cubic Laves phase CaAl2 by PBE+D3 => stiffness matrix element C33 123 GPa, stiffness matrix element C44 45.6 GPa, stiffness matrix element C66 45.6 GPa
Mn3Sn (P6_3/mmc) by DFT (PBEsol) => formation energy 0.16 eV per atom
dimorphite (tetraarsenic trisulfide) by r2SCAN meta-GGA => bulk modulus B 6 GPa; vs observed: bulk modulus 17 GPa (β, 298 K, isothermal)
praseodymium dihydride (PrH2) (Fm-3m) by rVV10 => average volume per atom 14.5 A^3/atom; vs observed: volume 13.99 Å³/atom (diffraction)
KEuPSe4 (P2_1/m) by optB86b-vdW => lattice parameter a 6.798 angstrom, cell length b 6.898 angstrom, length of lattice vector c 9.011 angstrom, lattice parameter β 108.02 °; vs observed: a = 6.847, b = 6.952, c = 9.044 Å (crystal structure refinement, on the paper's own axes)
cubic thorium dioxide by B3LYP => stiffness matrix element C33 365 GPa, stiffness matrix element C44 72.4 GPa, stiffness matrix element C66 72.4 GPa; vs observed: C44 79.7 GPa (fluorite, single crystal, 300 K, ultrasonic pulse-echo)
TiS3 (P21/m), on the r2SCAN+rVV10 structure by r2SCAN0 => computed Eg 1.98 eV; vs observed: band gap 0.9 eV (77 K, photocurrent spectroscopy)
ZrTe3O8 (Ia-3) by r2SCANh (remark: of the electrons alone, at long wavelengths) => refractive index 2.03, birefringence magnitude 0.000